Simulation summary

HSE06 hybrid DFT run on Ag2 Al1 F5 (No. 71) finished: calculated electronic band gap = 3.51 eV
GGA-PBEsol run on Br2 Fr2 I3 P1 (No. 8) finished: volume = 44.2 Å3/atom
GGA-PBEsol run on Cd1 K2 S1 Te2 Zn1 (No. 8) finished: volume = 30.7 Å3/atom
DFT-LDA run on NaSnAs (P3m1) (remark: doubtful: the gap is so narrow that the bands may be inverted) finished: conduction-band effective mass = 0.21 m₀
DD-PBE0 run on Br1 F1 Sn1 (No. 12), at a pressure of 2 GPa finished: calculated electronic band gap = 3.02 eV
optB88-vdW run on titanium diselenide (No. 186), (0001) biaxial strain, ε = +1.6% finished: calculated electronic band gap = 0.00 eV; vs measured: unstrained TiSe2 (1T, normal state (1x1x1), P-3m1): band gap 0.08 eV (300 K, ARPES)
DFT-LDA run on RbBiSTe (R3m) finished: conduction-band effective mass = 0.15 m₀
PET-OMat-S (machine-learned potential) run on Ge1 Ni7 (No. 225) finished: lowest q = 0 optical phonon frequency ν_opt (minus sign if imaginary) = 119.5 1/cm
GGA-PBEsol run on Ga1 In1 Se2 (No. 9) finished: conduction-band effective mass = 0.21 m₀
HISS run on Ba2 Mn1 O6 Sn1 (No. 225) (remark: not the ground state) finished: volume = 12.6 Å3/atom
GGA-PBEsol run on Al1 Ge1 Mn2 (No. 107), +2% [110] uniaxial strain, lateral dimensions fixed (remark: without LO-TO splitting) finished: highest Γ-point phonon frequency = 424 1/cm
GAM run on Mo3 W1 (No. 65) finished: calculated electronic band gap = 0.00 eV
HISS run on Fe4 Nb1 (No. 139) (remark: doubtful: it relaxed to a cell whose proportions differ from the given one's by over 8%) finished: density of states within about 0.2 eV of the Fermi energy = 0.302 states/eV per atom, spin polarization near the Fermi level = -19.37 %, maximum site-projected spin moment = 3.216 Bohr magnetons
DFT-LDA run on Cs1 O4 Rb3 (No. 5) finished: mixing enthalpy with respect to Cmce CsO and Cmce RbO = -1.230 meV per atom
GGA-PBEsol run on Mg4 O7 Zn3 (No. 139), (001) biaxial strain, ε = -4.5% finished: lowest q = 0 optical phonon frequency ν_opt (minus sign if imaginary) = 80.69 1/cm
r2SCAN meta-GGA run on Zr2CS MAX phase (P63/mmc), +3% biaxial strain in the (10-10) plane, other dimensions held finished: density of states within about 0.2 eV of the Fermi energy = 0.217 states/eV per atom, ΔE vs. the undeformed cell = 34.22 meV per atom, average in-plane stress (tensile positive) = 10.98 GPa
PET-OMat-S (machine-learned potential) run on chalcopyrite AgInSe2 (I-42d), +1% biaxial strain in the (110) plane finished: lowest q = 0 optical phonon frequency ν_opt (minus sign if imaginary) = 28.84 1/cm
MACE-MPA-0 (machine-learned potential) run on Ba2 Se6 Ti1 Zr1 (No. 225) finished: longitudinal acoustic velocity (polycrystalline average) = 3.967 km s⁻¹, shear sound speed (polycrystalline) = 2.078 km s⁻¹, Debye temperature derived from elastic moduli = 228.9 K
HSE06 hybrid DFT run on Y2PtAg (Fm-3m) finished: lowest q = 0 optical phonon frequency ν_opt (minus sign if imaginary) = 47.32 1/cm
LDA (VWN) run on Ti6ReMoNi4 (I4/mmm) (remark: doubtful: it includes the strain energy of another functional's geometry) finished: mixing enthalpy with respect to P4/mmm Ti3MoNi2 and P4/mmm Ti3ReNi2 = -3.873 meV per atom
GGA-PBEsol run on Ga1 In2 Lu1 N4 (No. 156) finished: lowest q = 0 optical phonon frequency ν_opt (minus sign if imaginary) = 55.54 1/cm
SevenNet-0+D3(BJ) (machine-learned potential) run on Ac1 Ga1 O4 Sr1 (No. 107) finished: bulk modulus = 144 GPa
r2SCAN+rVV10 run on Ti5Pd (Cmmm) finished: density of states within about 0.2 eV of the Fermi energy = 1.216 states/eV per atom
PBE0 run on Al1 B2 Ga1 P4 (No. 6), (100) biaxial strain, ε = -2.4% (remark: without LO-TO splitting) finished: highest Γ-point phonon frequency = 773 1/cm
MACE-MPA-0 (machine-learned potential) run on Au1 Cu2 Zn5 (No. 139) finished: G_VRH = 32.50 GPa, E_Hill = 88.02 GPa, C11 = 153.5 GPa, C12 = 61.10 GPa, C13 = 88.70 GPa, C33 = 122.5 GPa
RS-DDH run on O3 Sr1 Zn2 (No. 71) finished: calculated minimum direct band gap = 4.115 eV
r2SCAN meta-GGA run on Ge1 Si4 Sn3 (No. 35), (001) biaxial strain, ε = +4.5% finished: density of states within about 0.2 eV of the Fermi energy = 0.028 states/eV per atom, ΔE vs. the undeformed cell = 35.17 meV per atom, average in-plane stress (tensile positive) = 4.604 GPa
DFT-LDA run on CaMgLaWO6 (Cm) finished: calculated electronic band gap = 0.00 eV
DFT-LDA run on Hf1 Mo1 Si4 W2 (No. 6) finished: density of states within about 0.2 eV of the Fermi energy = 0.465 states/eV per atom
GGA-PBEsol run on C1 O1 Zr2 (No. 160) (remark: without LO-TO splitting) finished: highest Γ-point phonon frequency = 655 1/cm
r2SCAN meta-GGA run on As1 Ga3 P1 Sb1 (No. 8) finished: enthalpy of formation = -0.37 eV per atom
PET-OMAD-S (machine-learned potential) run on Al1 Nb1 Ta1 Ti1 (No. 216) finished: volume = 16.7 Å3/atom